Computed values

Measurements on SnO2 (P42/mnm) find a volume of 11.91 Å³/atom (diffraction). With MACE-MPA-0 (machine-learned potential), we obtain for SnO$_{2}$ [P4$_{2}$/nmc, no. 137] a mean atomic volume of 12 Å³/atom.
Calculations on ordered Mg$_{1.5}$Zn$_{0.5}$In [P$\bar{6}$2m, no. 189] with r²SCAN yield a min. optical phonon freq. at Γ (imag. as negative) of 69.00 cm^-1.
With HSE06, we obtain for the point defect $\mathrm{N_{O}}$ (site 3 of 6) in TaNbO$_{5}$ [Pmm2, no. 25] (10% N doping) a theoretical E$_{LUMO}$ − E$_{HOMO}$ of 0.000 eV, a net magnetic moment of the simulation cell (spin only) of 1 μ_B and a maximum spin magnetic moment on a single atom of 0.648 μ_B.
Measurements on Ta2O5 (phase not stated) find an electron affinity of 3.2 eV. Calculations on a Ta$_{2}$O$_{5}$(110) slab [Cmmm, no. 65] (11.0 Å thick) with PBEsol yield a conduction band minimum below the vacuum level of 4.2 eV.
With optB88-vdW, we obtain for a sheet of PtPBr [P3m1] (3 layers) (remark: doubtful: it includes the strain energy of another functional's geometry) a cleaving energy of 0.3 J/m2.
With MACE-MPA-0 (machine-learned potential), we obtain for ordered Hf$_{0.5}$Ti$_{0.5}$Ge [Pmma, no. 51] (remark: doubtful) an E$_{form}$ of -0.4 eV/atom.
With PBE, we obtain for a (110)-oriented slab of NiAl (around 12 angstroms thick, outermost aluminum swapped out for iron) a D(E) averaged from about 0.2 eV below to about 0.2 eV above E$_{F}$ of 0.683 states/eV per atom, a spin polarization near E$_{F}$ of -42.19 % and a maximum spin magnetic moment on a single atom of 3.040 μ_B.
With PET-OMat-S (machine-learned potential), we obtain for Ga2In2AsSb3 [Cm] a mean atomic volume of 32 Å³/atom.
With LDA, we obtain for a sheet of SnSSe [C2/m] (1 layer) a conduction band minimum below the vacuum level of 5.5 eV.
With PBE, we obtain for the point defect $\mathrm{Al_{P}}$ (q = 0) (next to 3 Al and 1 Ga) in Ga$_{3}$Al$_{2}$P$_{4}$As [Imm2, no. 44] (30-atom host supercell, chemical potentials taken from the elemental phases) an E$_{f}$ of 3.9 eV.
Calculations on a PdNiSi$_{2}$(010) slab [Pmn2$_{1}$, no. 31] (16.1 Å thick) with PBE yield a work function φ of 4.8 eV.
Calculations on a nanosheet of LaYC$_{2}$I$_{2}$ [Cm, no. 8] (layer number N = 1) with PBE+D3(BJ) yield an E$_{form}$ of -1.0 eV/atom.
Calculations on the point defect $\mathrm{Ga_{Si}}$ in SiC [I$\bar{4}$m2, no. 119] (doped at 1 in 16, biaxially strained by -1.2% in the (001) plane) with LDA (remark: doubtful: it includes the strain energy of another functional's geometry) yield an energy of substitution of 2.8 eV.
With PBE+D3(BJ), we obtain for a sheet of Hf2ZrS6 [C2/m] (2 layers) a cleaving energy of 0.4 J/m2.
Experiment gives bulk SiP2 (orthorhombic layered, Pnma) a smallest direct gap of 2.26 eV (polarisation-resolved reflectance contrast). Calculations on the (001) surface of pyrite-type SiP2 [Pa-3] (11.4 Å film) with MS2 (remark: doubtful: the gap is so narrow that the bands may be crossed or inverted) yield a theoretical E$_{g}$ (direct) of 1.356 eV.
Calculations on a C14 Laves phase TiFe$_{2}$(10$\bar{1}$0) slab [P6$_{3}$/mmc, no. 194] (4.0 Å thick) with LDA yield a mean distance to the closest neighbouring atom of 2.370 angstrom, a distance between the top and bottom atomic planes of the slab of 2.764 angstrom and a shortest nearest-neighbor distance of 2.176 angstrom.
With PBE, we obtain for GaAlNP [R3m] a K$_{0}$ of 101 GPa.
With PBEsol, we obtain for V$_{2}$CSi [R$\bar{3}$m, no. 166] a D(E) averaged from about 0.2 eV below to about 0.2 eV above E$_{F}$ of 0.964 states/eV per atom and a mean magnitude of the group velocity on the Fermi surface of 2.866 10⁵ m/s.
With r²SCAN, we obtain for Ga$_{4}$As$_{2}$BrCl [Pm, no. 6] a mean atomic volume of 28 Å³/atom.
Calculations on Br substituting for Se (site 1 of 2) in LiGaSe2 [Pna21] (1 in 16) with PBEsol+D3(BJ) (remark: doubtful: it includes the strain energy of another functional's geometry) yield an energy of substitution of 0.6 eV.
Calculations on a sheet of BN [P-6m2] (2 layers) with rev-vdW-DF2 yield a cleaving energy of 0.4 J/m2.
Calculations on a nanosheet of TiSSe with PBEsol yield a D(E) averaged from about 0.4 eV below to about 0.4 eV above E$_{F}$ of 0.259 states/eV per atom.
Calculations on N substituting for O (site 3 of 3) in WO3 [P21/c] (4.17% N) with PBEsol yield a net magnetic moment of the simulation cell (spin only) of 1 μ_B and a maximum spin magnetic moment on a single atom of 0.420 μ_B.
With LDA, we obtain for the point defect $\mathrm{Al_{P}}$ (q = 0) (site 2 of 2) in Al$_{6}$P$_{2}$AsSb$_{3}$ [Pmm2, no. 25] (24-site supercell) (remark: doubtful: the moment doesn't fit the electron count, so bands are partly filled on this k-mesh) a net magnetic moment of the simulation cell (spin only) of 0.526 μ_B and a maximum spin magnetic moment on a single atom of 0.213 μ_B.